First-principles data

According to HISS, CaTiCl5 (C2/c) has a largest on-site spin moment of 0.879 μB.
At the PBEsol+DMFT level, SbNiF6 (R-3, No. 148) (at 4.5 GPa) shows a largest long-lived d-shell local moment in the paramagnetic state of 1.900 μB and a largest instantaneous d-shell magnetic moment of 1.931 μB.
According to HSE06 hybrid DFT, In2B3N5 (I-4m2) (at 4 GPa) (remark: doubtful) has an orientationally averaged effective hole mass (harmonic average) of 0.621 m0.
At the r2SCAN meta-GGA level, Sr2Ba2SiGeS8 (Pm, No. 6) shows a formation energy of -1.79 eV per atom.
According to rigid-ion Morse (force field), Li2SnO3 (Cmc21) has a cell volume per atom of 11.9 A^3/atom.
At the MS1 level, the Ti-Ni-Cu compound TiNiCu2 (P4/nmm, No. 129) shows a cell volume per atom of 12.3 A^3/atom.
According to DFT-LDA, Ruddlesden-Popper Zr3Ba4S10 (I4/mmm, No. 139) (+3% uniaxial strain along [110], other dimensions held) has a calculated minimum direct energy gap of 0.585 eV.
At the HSE06 hybrid DFT level, the Ti-Mo compound Ti5Mo3 (P4/mmm, No. 123) (-2.25% uniaxial strain along [001]) shows a density of states within about 0.2 eV of the Fermi energy of 0.922 states/eV per atom.
According to TASK, HgZnSSe (P3m1, No. 156) (-1.5% biaxial strain in the (10-10) plane) has a calculated minimum direct energy gap of 1.333 eV.
At the HSE06 hybrid DFT level, YLu2TaO7 (yttrium lutetium tantalum oxide) (Cmcm, No. 63) (+0.75% biaxial strain in the (001) plane) shows a calculated band gap E_g of 5.03 eV.
According to HSE06+D3(BJ), HgO (mercury oxide) (P6_3mc, No. 186) (remark: doubtful: it includes the strain energy of another functional's geometry) has a total energy with respect to the Pnma structure of 138.1 meV per atom.
At the rVV10 level, C4H4FN3O (P2_1/c, No. 14) shows an electron effective mass of 3.61 m0.
At the r2SCAN meta-GGA level, Sc4SiSe3 (Cmmm, No. 65) shows a cell volume per atom of 20.5 A^3/atom.
According to r2SCAN meta-GGA, Pb4AgAuO6 (lead silver gold oxide) (Cmcm, No. 63) (at 20 GPa) has a calculated band gap E_g of 0.55 eV.
According to r2SCAN meta-GGA, BiVF6 (Fm-3m) (remark: doubtful: the average over energy may be far from the value at the Fermi level itself, and can even change the other way) has a density of states within about 0.2 eV of the Fermi energy of 1.012 states/eV per atom.
According to SevenNet-l3i5 (machine-learned potential), Rb2O (rubidium oxide) (I4_1/amd, No. 141) has a cell volume per atom of 29.4 A^3/atom. Experimentally, Rb2O (Fm-3m) has a volume of 25.52 Å³/atom (diffraction).
At the r2SCAN meta-GGA level, IrB2 (iridium boride) (Pmmn, No. 59) shows a density ρ of 12.36 g/cm3, a mean NN distance of 1.924 angstrom, a lattice parameter along the a axis of 3.154 angstrom, a b-axis lattice constant of 4.531 angstrom, a unit cell dimension c of 4.022 angstrom and a ⟨d_NN⟩ (Ir site, 8-fold coordination) of 2.208 angstrom.
At the DFT (PBEsol) level, AgYSSe (P2_1, No. 4) (at 8 GPa) shows an orientationally averaged effective hole mass (harmonic average) of 0.394 m0.
At the HSE06 hybrid DFT level, tetragonal perovskite NbKO3 (+5.4% shear strain between [110] and [001]) shows a mean NN distance of 2.040 angstrom, a minimum distance from O to its nearest neighbors of 1.825 angstrom and a distance from oxygen to the furthest atom in its first coordination sphere of 2.077 angstrom.
At the DFT (PBEsol) level, In4GaAlN6 (P3) (+4.5% shear strain between [11-20] and [1-100]) shows a calculated minimum direct energy gap of 0.307 eV.
According to DFT (PBEsol), RbVS2O8 (C2/m) (on the lattice of KVS2O8) has a total magnetic moment per atom of 0.17 μB/atom.
At the r2SCAN meta-GGA level, Y3PSb2 (P-3m1, No. 164) (-0.75% biaxial strain in the (0001) plane) shows a lattice parameter along the a axis of 4.208 angstrom, a unit cell dimension c of 10.62 angstrom, a density ρ of 5.518 g/cm3, a mean NN distance of 2.974 angstrom, a minimum distance from P to its nearest neighbors of 2.889 angstrom and a distance from phosphorus to the furthest atom in its first coordination sphere of 2.889 angstrom.
According to HSE06 hybrid DFT, BaTiO3 (P63/mmc) has a calculated band gap E_g of 3.27 eV. In the lab, BaTiO3 (perovskite, P4mm) shows a band gap of 3.3 eV (approximate).
According to r2SCAN meta-GGA, the La-Zr-Pb compound LaZr2Pb (Cmcm, No. 63) has a calculated band gap E_g of 0.00 eV.